cubic CaTiO3 in Pm-3m, -1% biaxial strain in the (001) plane by DFT-r2SCAN -> energy difference ΔE with respect to the unstrained lattice 3.074 meV/atom, average in-plane stress (tensile positive) -4.399 GPa
Rb2WCl6 in Fm-3m, on the lattice of Rb2WBr6 by DFT-PBEsol -> electronic density of states near the Fermi level (within about 0.2 eV) 1.367 states/eV per atom, arithmetic mean of the Voigt and Reuss shear moduli 3.25 GPa, isotropic Young's modulus in the Voigt–Reuss–Hill (VRH) scheme 7.44 GPa, elastic constant C11 7.96 GPa, elastic constant C12 1.25 GPa, elastic constant C44 3.18 GPa
tetragonal BaO2 in I4/mmm, -1% uniaxial strain along [100] by DFT-HSE06 -> theoretical bandgap 3.75 eV
Hf3ZrO8 in P-42m by BLYP -> average volume per atom 11.8 Å³ per atom
RhSn in P6_3/mmc by PBEsol+SOC -> electronic density of states at the Fermi level N(EF) 0.370 states/eV per atom, average Fermi velocity 7.680 10⁵ m/s
GaAl5P3As3 in P3m1, -1% biaxial strain in the (0001) plane by DFT-PBEsol -> electron effective mass m* 0.32 mₑ
O3-type NaCrS2 by DFT (LDA) -> lowest zone-center optical phonon frequency (negative if imaginary) 154.2 cm⁻¹
CsCoSi3O8 in C2 by PBE+U -> net spin moment 0.00 Bohr magnetons per atom
ZB InAs, -1% biaxial strain in the (001) plane by GFN1-xTB (tight binding) -> average volume per atom 28.0 Å³ per atom; vs lab value: unstrained InAs (F-43m): volume 27.79 Å³/atom (diffraction)
BaMnAsBi in I4/mmm by DFT-PBE -> mass density 6.839 g/cc, average distance from each atom to its closest neighbor 2.962 Å, lattice parameter a 4.436 Å, unit-cell parameter c 23.50 Å, ⟨dNN⟩ (As site, 4-fold coordination) 2.587 Å
W6Ir5Pt in Pmm2, at 10 GPa by DFT-PBEsol -> electronic density of states near the Fermi level (within about 0.4 eV) 0.541 states/eV per atom
D03 Cu3Sn by DFT-PBEsol -> mass density 9.238 g/cc, average distance from each atom to its closest neighbor 2.624 Å, lattice parameter a 6.059 Å, ⟨dNN⟩ (Cu site, 8-fold coordination) 2.624 Å; vs lab value: a = 6.117 Å (D0_3); Cu3Sn (phase not stated): density 8.9 g/cm³ (298 K)
Ti2Cr2AlN3 in P6_3mc, -3% biaxial strain in the (0001) plane by MACE-MPA-0 (machine-learned potential) -> average volume per atom 10.0 Å³ per atom
ordered Ga0.75Al0.25As in Cm, +4.5% uniaxial strain along [001], other dimensions held by GFN1-xTB (tight binding) -> energy difference ΔE with respect to the unstrained lattice 12.49 meV/atom, σ_uniaxial (tensile > 0) 3.756 GPa
SrTiGeO5 in P2_1/c, -1.2% biaxial strain in the (001) plane by DFT-PBEsol -> average volume per atom 12.5 Å³ per atom; vs lab value: unstrained SrTiGeO5 (P21/c): volume 12.75 Å³/atom (diffraction)
ordered Hf0.5Zr0.5O2 in R-3m by DFT-PBE (remark: doubtful: it includes the strain energy of another functional's geometry) -> enthalpy of formation -3.45 eV atom⁻¹